- orthorhombic KLaTi2O6 (No. 38), -1% uniaxial strain along [100]: PBE theoretical lowest direct bandgap 2.126 eV
- trigonal TaWS2Se2 (No. 156), +0.75% uniaxial strain along [11-20]: PBE+D3(BJ) lattice constant a 3.291 angstrom, cell length c 12.34 angstrom, D_calc 8.376 g/cm³, nearest-neighbor distance averaged over all atoms 2.478 angstrom, minimum distance from S to its nearest neighbors 2.424 angstrom, longest center-to-vertex distance in the S coordination polyhedron 2.455 angstrom
- cubic Cu2O (No. 224), +2.4% biaxial strain in the (001) plane, other dimensions held: CHGNet 0.3.0 (machine-learned potential) strain energy 11.46 meV/atom, ⟨σ∥⟩ (tension positive) 4.773 GPa
- rhombohedral ordered Hf0.75Ti0.25W2 (No. 160), -0.8% uniaxial strain along [0001]: PET-OMat-S (machine-learned potential) strain energy 0.973 meV/atom, longitudinal stress in uniaxial tension (+) or compression (−) -2.135 GPa
- orthorhombic LiAuO (No. 70): r²SCAN hole effective mass mh* harmonically averaged over directions 0.331 m_e
- trigonal TiSiC2 (No. 156), P3m1 order with 25% unlike pairs: revPBE (remark: doubtful: it includes the strain energy of another functional's geometry) relative energy vs. P63mc ordering -35.13 meV/atom
- tetragonal SrCaZr2O6 (No. 123): PBEsol volume per atom 14.0 Å³/atom
- C15 ZrNi2: PBEsol volume per atom 13.6 Å³/atom [experiment: volume = 13.84 Å³/atom (diffraction)]
- rhombohedral Mg4TlSb (No. 166): PET-OMAD-S (machine-learned potential) volume per atom 25.7 Å³/atom
- rhombohedral ordered PbSe0.5Te0.5 (No. 166), +1% biaxial strain in the (0001) plane, other dimensions held: PBE nearest-neighbor distance averaged over all atoms 3.178 angstrom, minimum distance from Se to its nearest neighbors 3.145 angstrom, longest center-to-vertex distance in the Se coordination polyhedron 3.145 angstrom
- cubic RuSi (No. 198), on the lattice of FeSi: PBE (remark: doubtful: the gap is so narrow that the bands may be inverted) electron band mass 0.58 m_e
- tetragonal MgHfN2 (No. 122): PBE D_calc 6.725 g/cm³, nearest-neighbor distance averaged over all atoms 2.081 angstrom, lattice constant a 4.850 angstrom, cell length c 9.690 angstrom, ⟨d⟩ from the Hf site to its 4 NNs 2.062 angstrom
- trigonal AlBN2 (No. 156), -1.5% biaxial strain in the (0001) plane: GLLB-SC theoretical band gap 5.89 eV
- Ti2W5 (Fmmm), +0.75% uniaxial strain along [001]: PBE theoretical band gap 0.00 eV
- tetragonal GeSb2Se4 (No. 119): PW91 lowest ω_opt(Γ) (< 0 if imaginary) -112.0 cm^-1
- WMo3Se2Te6 (P3m1), +3% biaxial strain in the (0001) plane: rev-vdW-DF2 lattice constant a 3.581 angstrom, cell length c 27.19 angstrom, D_calc 7.673 g/cm³, nearest-neighbor distance averaged over all atoms 2.695 angstrom, minimum distance from Mo to its nearest neighbors 2.596 angstrom, longest center-to-vertex distance in the Mo coordination polyhedron 2.750 angstrom
- tetragonal Li2FeNiO4 (No. 119), -0.8% biaxial strain in the (110) plane: SevenNet-0 (machine-learned potential) strain energy 0.594 meV/atom, ⟨σ∥⟩ (tension positive) -1.332 GPa
- CuAlI4, 2D sheet: PBE+D3(BJ) electron band mass 0.61 m_e
- orthorhombic ScVGe4 (No. 22), -1% biaxial strain in the (010) plane: PET-OMat-S (machine-learned potential) volume per atom 16.4 Å³/atom
- Tm2NdCo11C4 (P6/mmm): PBE (remark: 4f levels left out) theoretical Eg sampled on the k-grid (possibly larger than the full-zone gap, set to 0 when less than 0.1 eV) 0.00 eV
- LiAgH2 (Pmn21): PBE hole effective mass mh* harmonically averaged over directions 0.401 m_e, shear modulus (VRH average) 22.16 GPa, Hill-averaged Young's modulus 56.94 GPa, ν_VRH 0.285, vL (polycrystal) 4.026 km/s
- cubic Rb (No. 229), +3% uniaxial strain along [001], other dimensions held: RPBE theoretical band gap 0.00 eV [experiment: unstrained Rb (Im-3m): band gap = 0 eV (a metal, no gap)]
- monoclinic ZrTi2NbSi8 (No. 6), +1% uniaxial strain along [100]: PET-OMAD-S (machine-learned potential) volume per atom 14.7 Å³/atom
- Ni2CoInBi (P3m1): SevenNet-0 (machine-learned potential) (remark: doubtful: it relaxed to a cell whose proportions differ from the given one's by over 8%) lowest ω_opt(Γ) (< 0 if imaginary) 59.62 cm^-1